Computed values

formula & symmetry & case & theory & remark & result & measured \\
\hline
K2Tl2Se3S & Fmm2 & - & DFT-LDA & - & directionally averaged hole effective mass (harmonic mean) 0.751 m_0; mixing enthalpy with respect to I4/mcm KTlSe$_2$ and I4/mcm KTlS$_2$ 4.022 meV/atom & - \\
monoclinic Li$_2$Mg$_2$InGaO$_6$ & C2 & - & r2SCAN+D3(BJ) & - & effective mass of electrons 0.34 m_0 & - \\
monoclinic Hf$_2$TaNbC$_4$ & P2/m & - & PET-OMat-S (machine-learned potential) & - & atomic volume 12 Å^3/atom & - \\
2H-Si & - & - & modified Tersoff (force field) & - & atomic volume 20 Å^3/atom & Si (Fd-3m): volume 20.02 Å³/atom (298 K, diffraction) \\
hexagonal NaSrAt$_3$ & P6$_3$/mmc & under an applied pressure of 3 GPa & PET-MAD-S 1.6 (machine-learned potential) & - & atomic volume 43 Å^3/atom & - \\
tetragonal TiHfNiAu & P4mm & - & DFT (PBEsol) & - & intrinsic resistivity at 300 K 18 μΩ cm & - \\
TiNiCuSi2 & I-4m2 & - & DFT (r2SCAN) & - & bulk resistivity × MFP, c direction 14.03 10⁻¹⁶ Ω m² & - \\
orthorhombic MgPb$_4$Se$_3$S$_2$ & Immm & - & DFT-LDA & doubtful: it includes the strain energy of another functional's geometry & mixing enthalpy with respect to Immm MgPb$_4$S$_5$ and Immm MgPb$_4$Se$_5$ 9.106 meV/atom & - \\
trigonal SnGe$_6$Si & P3m1 & - & GFN1-xTB (tight binding) & without LO-TO splitting & highest Γ-point phonon frequency 310 cm-1 & - \\
tetragonal Au$_4$ZrS$_4$ & I$\bar{4}$2m & - & SCAN+rVV10 & - & atomic volume 22 Å^3/atom & - \\
Mg2AgAlSe4 & I-42m & - & hybrid DFT (HSE06) & without LO-TO splitting & highest Γ-point phonon frequency 359 cm-1 & - \\
anticotunnite Li$_2$O & - & +1.6% [100] uniaxial strain, lateral dimensions fixed & rigid-ion Morse (force field) & - & strain energy E$_s$ 1.111 meV/atom; tension-positive uniaxial stress 2.791 GPa & - \\